tetragonal CaMgSn [P4/nmm]
functional: MACE-MPA-0 (machine-learned potential)
average volume per atom: 27.3 Å^3/atom
experimental value: CaMgSn (Pnma): volume = 26.68 Å³/atom (diffraction)

orthorhombic ordered Sn0.25Si0.75 [Cmcm]
functional: SevenNet-l3i5 (machine-learned potential)
average volume per atom: 23.7 Å^3/atom